First-principles data

monoclinic ordered Sc0.6Al0.4N in C2/m, #12, neutral nitrogen vacancy (next to 3 Al and 3 Sc), 30-atom cell / PBE / theoretical widest gap near the Fermi level 0.567 eV / theoretical gap between filled and empty levels 0.000 eV
monoclinic ordered Na2Si0.5Ge0.5O3 in Cm, #8 / SevenNet-l3i5 (machine-learned potential) / volume 14 Å³/atom
B2 rhodium aluminide(110), 8.5 Å film / r²SCAN / work function 4.9 eV
tetragonal TaWMo(100) in I4mm, #107, 9.5 Å film / SevenNet-0 (machine-learned potential) / surface energy 3.4 J/m2
zinc-blende SiGe in F-43m, (110) surface, 21.8 Å film, hydrogen-capped / r²SCAN / electron affinity 3.6 eV
hexagonal CrP (chromium monophosphide) in P6_3/mmc, #194, (11-20) surface plane, 4.5 Å film / PBE (remark: doubtful) / theoretical band gap 0.0 eV
3R-Nb2CS2 / r2SCAN+D3(BJ) / density of states within about 0.4 eV of the Fermi level 0.285 states/eV per atom
LaTaO4 in P2/c, (010) surface, 17.0 Å film / PBEsol / electron affinity 3.0 eV
monoclinic InGa2N3 in Cm, #8 / r2SCAN+D3(BJ) / theoretical band gap 1.1 eV
6H-SiC in P63mc, Sb substituting for Si (site 1 of 3), 16.7% Sb / PBE+D3(BJ) / theoretical widest gap near the Fermi level 0.536 eV / theoretical gap between filled and empty levels 0.427 eV [experiment: undoped SiC (6H, P63mc): band gap 3.0 eV (UV-Vis-NIR transmission)]
TiTa2NbC4 in P2/m / rev-vdW-DF2 / density of states within about 0.4 eV of the Fermi level 0.310 states/eV per atom
wurtzite zinc(II) selenide(10-10) in P6_3mc, #186, 6.9 Å film / PBEsol / mean distance to the nearest neighbour 2.369 Å / distance between the film's outermost nuclei 5.037 Å / shortest distance between two atoms 2.329 Å